First-principles data

[r2SCAN] CaSnGeO5 (P-1): bulk modulus B = 115 GPa
[r2SCAN] 2H-AlN: calculated density = 3.27 g/cm^3, energy above the convex hull of competing phases = -1602 meV/atom; vs expt.: density 3.26 g/cm³ (wurtzite, 300 K)
[HSEsol] CsCuSe (Pmma): theoretical Eg (direct) = 2.43 eV, theoretical fundamental gap including spin–orbit effects = 2.39 eV, calculated density = 4.70 g/cm^3, energy above the convex hull of competing phases = 31 meV/atom
[a hybrid's calculation of manganese's light (HSE06 ΔSCF on r2SCAN+U's structure, scaled to measurement)] monoclinic Mg5CdS6 (C2/m): emission energy Eem of Mn²⁺ = 1.858 eV
[r2SCAN] tetragonal DyFeSi (P4/nmm), (0 0 1) slab: specific surface energy = 0.84 J/m2
[a fit to the RPA's screening (on r2SCAN's bands)] cubic MgCd3S4 (P-43m): reciprocal screening length = 1.22 Å⁻¹
[r2SCAN] orthorhombic BaVN2 (Cmce): high-frequency dielectric constant ε∞ (r2SCAN) = 13.63
[r2SCAN] monoclinic Mn4FeGa (C2/m): cell volume per atom = 13.3 A^3/atom
[r2SCAN] orthorhombic Y5Ir2Te2 (Cmce): ΔHf = -1.19 eV per atom
[r2SCAN] Pr3Cu4Sn4 (Immm), (121) surface: E_vac − EF = 3.74 eV
[r2SCAN+rVV10] orthorhombic Ag2SnTe3 (Imm2): ΔHf = -0.12 eV per atom
[HSE06] rhombohedral Na2BrCl (R-3m): theoretical Eg (direct) = 5.53 eV